Li2ThSnSe4 (space group P2/m) by r²SCAN => volume 25.1 Å³/atom
AgAuS (space group P2₁/m, monoclinic) by PBEsol => volume 21.9 Å³/atom
B3As2Sb (space group I-4m2), at 10 GPa by PET-OMat-S (machine-learned potential) => volume 14.3 Å³/atom
Hf₄CuZn (space group P4/mmm, tetragonal) by r2SCAN+SOC => volume 19.0 Å³/atom
strontium diazenide (SrN₂) (space group I4/mmm, tetragonal) by LDA => volume 14.3 Å³/atom
In₄AlP₄As (space group Imm2, orthorhombic) by r2SCAN+D3(BJ) => volume 24.8 Å³/atom
dicobalt silicide (Co₂Si) (space group Fm3̄m, cubic) by PBEsol => volume 11.8 Å³/atom; vs experiment: Co2Si (Pnma): volume 10.89 Å³/atom (diffraction)
CsLiCdS₂ (space group I4̄m2, tetragonal) by PBEsol => volume 24.9 Å³/atom
La₃Cd₂ (space group I4/mmm, tetragonal) by SOGGA => volume 28.9 Å³/atom
RbLiCu₂Br₄ (space group I222, orthorhombic) by PBEsol => volume 28.5 Å³/atom
LaBiO₂S (space group I4mm, tetragonal) by LDA => volume 17.6 Å³/atom
NbRuFe4 (space group F-43m) by MACE-MPA-0 (machine-learned potential) => volume 12.9 Å³/atom
BeCuInSe3 (space group Cm) by PBEsol => volume 21.5 Å³/atom
V₃Mo (space group P4/mmm, tetragonal) by r²SCAN => volume 13.8 Å³/atom
Mg₃SSe₂ (space group Immm, orthorhombic) by r²SCAN => volume 19.4 Å³/atom
Sc4PdNi2Cu (space group R-3m), +0.5% biaxial strain in the (10-10) plane by r²SCAN => volume 16.6 Å³/atom